At the DFT-PBE level, the Va_O (q = 0) defect (site 2 of 6) in ordered Hf0.75Zr0.25O2 (Pmm2) (24-atom cell) shows a calculated widest gap near the Fermi level of 2.533 eV and a calculated gap between filled and empty levels of 0.972 eV.
At the DFT (LDA) level, the Mn_Mg defect (site 3 of 3) in ordered MgSe0.4Te0.6 (C2/m) (1 in 15) shows a calculated widest gap near the Fermi level of 0.242 eV and a calculated gap between filled and empty levels of 0.242 eV.
At the DFT-HSE06 level, Ti3GeO8 (P2/m) shows a calculated widest gap near the Fermi level of 3.141 eV and a calculated gap between filled and empty levels of 3.141 eV.
According to DFT-PBEsol, sellaite (magnesium fluoride) has a calculated widest gap near the Fermi level of 6.891 eV and a calculated gap between filled and empty levels of 6.891 eV. As measured, it has a band gap of 12.2 eV.
At the HSE06@PBE level, the As_O defect in SiGeN2O (P2_1) (16.7% As) shows a calculated widest gap near the Fermi level of 2.011 eV, a calculated gap between filled and empty levels of 1.969 eV, a net spin moment of the cell of 1 μB and a largest spin moment on one atom of 0.308 μB.
At the DFT-PBEsol level, the Va_Se (q = 0) defect in WSSe (P-6m2) (24-atom cell) shows a calculated widest gap near the Fermi level of 0.662 eV and a calculated gap between filled and empty levels of 0.662 eV. In experiments on WSSe (P3m1), the optical gap is 1.84 eV (film, 1 layer, photoluminescence band centre).
At the PBEsol+D3 level, a neutral Ge vacancy (4-fold site) in γ-Ge3N4 (Fd-3m) (28-atom cell) shows a calculated widest gap near the Fermi level of 1.079 eV and a calculated gap between filled and empty levels of 0.336 eV.
According to DFT (LDA), aurous sulfide (Pn-3m) has a calculated widest gap near the Fermi level of 2.163 eV and a calculated gap between filled and empty levels of 2.163 eV.
According to DFT (LDA), the N_O defect in wurtzite zinc(II) oxide (P6_3mc) (12.5% N) (remark: doubtful: the moment doesn't fit the electron count, so bands are partly filled on this k-mesh) has a calculated widest gap near the Fermi level of 0.840 eV and a calculated gap between filled and empty levels of 0.000 eV. Experimentally, undoped ZnO (P63mc) has a band gap of 3.2 eV (bulk).
According to DFT-PBEsol, ordered In0.5Ga0.5N (P3m1) has a calculated widest gap near the Fermi level of 0.226 eV and a calculated gap between filled and empty levels of 0.226 eV. In the lab, In0.5Ga0.5N (alloy, wurtzite, P63mc) shows a band gap of 1.75 eV (film, 295 K, optical absorption).
According to HSE06@PBE, a neutral Se-on-Sn antisite (next to 3 S and 3 Se) in Sn4Se5S3 (Cm) (24-atom cell) has a calculated widest gap near the Fermi level of 1.088 eV and a calculated gap between filled and empty levels of 1.088 eV.
At the TPSS level, the Al_Ga (q = 0) defect (next to 3 As and 1 P) in ordered Al0.6Ga0.4P0.6As0.4 (Cm) (30-atom cell) (remark: doubtful) shows a calculated widest gap near the Fermi level of 1.352 eV.
At the PBE+D3(BJ) level, RbKSn2O3 (R-3m) (under +1% of biaxial strain in the (0001) plane (on the ordered crystal's own axes)) shows a calculated widest gap near the Fermi level of 1.008 eV and a calculated gap between filled and empty levels of 1.008 eV.
At the B3LYP level, the Ge_Si (q = 0) defect (site 1 of 5) in GeSi5 (P-3m1) (48-atom cell) (remark: doubtful) shows a calculated widest gap near the Fermi level of 1.855 eV and a calculated gap between filled and empty levels of 1.855 eV.
At the DFT-r2SCAN level, a 2D sheet of Ge2PBr shows a calculated widest gap near the Fermi level of 1.348 eV and a calculated gap between filled and empty levels of 1.348 eV.
At the rSCAN level, HgCd3S3Se (P3m1) shows a calculated widest gap near the Fermi level of 0.723 eV and a calculated gap between filled and empty levels of 0.723 eV.
According to DFT-HSE06, the Li_i (q = 0) defect in ordered Zr0.25Ti0.75O2 (P1) (24-atom cell) has a calculated widest gap near the Fermi level of 3.031 eV, a calculated gap between filled and empty levels of 0.525 eV, a net spin moment of the cell of 1 μB and a largest spin moment on one atom of 0.718 μB.
According to LAK, the Va_N (q = 0) defect (site 5 of 6) in InAl5N6 (Cm) (36-atom cell) has a calculated widest gap near the Fermi level of 2.477 eV and a calculated gap between filled and empty levels of 0.000 eV.
At the HSE06+D4 level, CuCd2GaS4 (I-42m) shows a calculated widest gap near the Fermi level of 1.896 eV and a calculated gap between filled and empty levels of 1.896 eV.
According to r2SCANh, Nb substituting for Sn in SnGeSiN4 (Cc) (1 in 4) (remark: doubtful: the moment doesn't fit the electron count, so bands are partly filled on this k-mesh) has a calculated widest gap near the Fermi level of 2.065 eV, a calculated gap between filled and empty levels of 0.000 eV, a net spin moment of the cell of 0.750 μB and a largest spin moment on one atom of 0.566 μB.
According to DFT-PBE, the S_N defect (next to 4 Ge) in ordered Ge2.5Si0.5N4 (R-3m) (1 in 16) (remark: doubtful) has a calculated widest gap near the Fermi level of 0.545 eV.
According to DFT-PBEsol, Mg2AlN2I (I-4m2) has a calculated widest gap near the Fermi level of 1.814 eV and a calculated gap between filled and empty levels of 1.814 eV.
At the DFT-HSE06 level, a neutral Al-on-In antisite in Al2InN3 (Cmc21) (48-atom cell) shows a calculated widest gap near the Fermi level of 3.393 eV and a calculated gap between filled and empty levels of 3.393 eV.
According to DFT-HSE06, N substituting for O (site 3 of 5) in MgZn7O8 (Amm2) (6.25% N) has a calculated widest gap near the Fermi level of 1.566 eV, a calculated gap between filled and empty levels of 0.000 eV, a net spin moment of the cell of 1 μB and a largest spin moment on one atom of 0.494 μB.